Computed values

Calculations on HfTi3C2N2 in R3m with MACE-MPA-0 (machine-learned potential) yield a lowest optical phonon at the zone centre (negative if imaginary) of 117.1 cm⁻¹.

In the lab, Ag (P63/mmc) shows a volume of 17.81 Å³/atom (diffraction). With HSE03, we obtain for hcp Ag in P63/mmc a volume of 17.8 Å³/atom.

Calculations on intermetallic Fe4Pd2Pt3 in Fmm2 with r²SCAN (remark: doubtful: the cell and its end members may not have kept one structure) yield an energy of mixing from Fe4Pd5 and Fe4Pt5 in the I4/mmm structure of -11.31 meV/atom.

Calculations on S substituting for O in GeCu2O4 in C2/c (1 in 16) with r²SCAN yield a substitution energy of 2.71 eV.

Calculations on a (100)-oriented BClN2Zr surface in I-4m2 (7.8 Å thick) with r²SCAN yield a surface energy of 0.68 J/m2.

Calculations on a neutral Mn vacancy defect (6-fold site) in Mn2RhSe4 (manganese rhodium selenide) in P1 (35-atom simulation cell, with respect to the elemental phases) with PBEsol yield a defect formation energy of 0.32 eV.

Calculations on As substituting for P in Sr4PSe2 in Cmcm (1 in 6) with PET-OMAD-S (machine-learned potential) yield a substitution energy of -0.27 eV.

Calculations on the (100) face of BaMnP (barium manganese phosphide) in P4/nmm (3.8 Å thick) with PBEsol+SOC yield a density of states within about 0.2 eV of the Fermi level of 0.858 states/eV per atom, a largest spin moment on one atom of 2.330 μB and a largest orbital moment on one atom, in size of 0.018 μB.